Task: estimate the PET-OMAD-S (machine-learned potential) result for CdRh<sub>2</sub>In in Fm-3m.
Answer: atomic volume 16.0 A^3/atom

Task: estimate the PET-OMat-S (machine-learned potential) result for Mg4TeSe3 in Pm-3m.
Answer: atomic volume 22.5 A^3/atom

Task: estimate the DFT-r2SCAN result for BaY<sub>2</sub>O<sub>4</sub> in Fd-3m ((110) in-plane biaxial strain of +0.75%).
Answer: atomic volume 17.8 A^3/atom

Task: estimate the SevenNet-0 (machine-learned potential) result for RbCs<sub>2</sub>NbO<sub>4</sub> in I-42m.
Answer: atomic volume 27.6 A^3/atom

Task: estimate the SevenNet-l3i5 (machine-learned potential) result for SrGa<sub>2</sub>Ge<sub>2</sub>O<sub>8</sub> in P-3.
Answer: atomic volume 15.8 A^3/atom
As measured, SrGa2Ge2O8 (P21/c) has a volume of 14.68 Å³/atom (diffraction).

Q: What does vdW-DF3-opt1 give for BaSrAuZn in R3m?
A: The atomic volume is 35.0 A^3/atom.

Q: What does DFT-HSE06 give for CaGe in Cmcm?
A: The atomic volume is 24.9 A^3/atom.

Task: estimate the PET-OMat-S (machine-learned potential) result for Ag<sub>2</sub>GeS<sub>3</sub> in Cmc2<sub>1</sub>.
Answer: atomic volume 22.9 A^3/atom
Measurements on it find a volume of 22.06 Å³/atom (diffraction).

Q: What does DFT-r2SCAN give for NbNi<sub>2</sub>Al in P4/mmm?
A: The atomic volume is 12.8 A^3/atom.

Q: What does DFT-r2SCAN give for BeS in P4<sub>2</sub>/mnm (uniaxial [001] strain of -0.5%)?
A: The atomic volume is 15.1 A^3/atom.

Q: What does DFT-r2SCAN give for BaCaAu2AsP in C2/m?
A: The atomic volume is 24.0 A^3/atom.

Task: estimate the SevenNet-l3i5 (machine-learned potential) result for La<sub>3</sub>LuAg<sub>4</sub>O<sub>4</sub> in I4mm.
Answer: atomic volume 21.5 A^3/atom

Q: What does DFT-r2SCAN give for MoTi5C4Si2 in P3m1?
A: The atomic volume is 11.9 A^3/atom.

Task: estimate the DFT-r2SCAN result for SrV<sub>2</sub>O<sub>6</sub> in C2/m (at 2 GPa).
Answer: atomic volume 12.7 A^3/atom
Experiment gives SrV2O6 (Pnma) at ambient pressure a volume of 12.49 Å³/atom (diffraction).

Task: estimate the HISS result for AuSn<sub>2</sub>Bi in C2/m.
Answer: atomic volume 26.4 A^3/atom

Task: estimate the DFT (LDA) result for V3C2 in R-3c.
Answer: atomic volume 9.9 A^3/atom

Q: What does GFN1-xTB (tight binding) give for Sn2Ge5Si in R3m?
A: The atomic volume is 26.0 A^3/atom.

Task: estimate the TPSSh result for zincblende SiGe ((110) in-plane biaxial strain of +2.4%).
Answer: atomic volume 21.8 A^3/atom

Task: estimate the DFT-PBEsol result for Rb<sub>3</sub>InP<sub>2</sub> in Ibam.
Answer: atomic volume 33.7 A^3/atom

Q: What does LDA+U give for TiO<sub>2</sub> in P3<sub>2</sub>21?
A: The atomic volume is 16.1 A^3/atom.
As measured, TiO2 (P42/mnm) has a volume of 10.39 Å³/atom (diffraction).

Task: estimate the DFT-r2SCAN result for InGa3Al3As7 in R3m.
Answer: atomic volume 23.6 A^3/atom

Q: What does DFT-HSE06 give for Cd<sub>3</sub>ZnSe<sub>4</sub> in Amm2?
A: The atomic volume is 27.5 A^3/atom.

Task: estimate the SevenNet-0 (machine-learned potential) result for CaF2-type PtGa<sub>2</sub> (uniaxial [001] strain of +1%).
Answer: atomic volume 18.0 A^3/atom
Experimentally, unstrained PtGa2 (Fm-3m) has a volume of 17.21 Å³/atom (diffraction).

Q: What does optPBE-vdW give for Ta<sub>2</sub>CN in P3m1 ((0001) in-plane biaxial strain of -1%)?
A: The atomic volume is 13.6 A^3/atom.

Q: What does SOGGA11 give for Cd<sub>6</sub>HgTe<sub>7</sub> in R3m?
A: The atomic volume is 38.6 A^3/atom.

Q: What does DFT-PBEsol give for HgZn2CdTe4 in Pm?
A: The atomic volume is 30.9 A^3/atom.

Q: What does DFT (LDA) give for SrPtTeO<sub>6</sub> in P312?
A: The atomic volume is 13.6 A^3/atom.

Q: What does SevenNet-l3i5 (machine-learned potential) give for Cs<sub>2</sub>KRbAg<sub>2</sub>P<sub>2</sub> in Pm?
A: The atomic volume is 34.1 A^3/atom.

Task: estimate the DFT-HSE06 result for AgNi<sub>2</sub>VS<sub>4</sub> in P-42m.
Answer: atomic volume 22.1 A^3/atom

Task: estimate the HSE06+D3(BJ) result for Ta2Se in P4/nmm (+1% biaxial strain in the (001) plane).
Answer: atomic volume 17.5 A^3/atom
When unstrained Ta2Se (P4/nmm) is measured, the volume is 18.67 Å³/atom (diffraction).

Q: What does DFT-PBEsol give for CrAu<sub>5</sub> in Cmmm ((001) in-plane biaxial strain of -1.5%)?
A: The atomic volume is 16.5 A^3/atom.

Q: What does r2SCAN+SOC give for ZrTaIr<sub>2</sub> in Pm?
A: The atomic volume is 17.3 A^3/atom.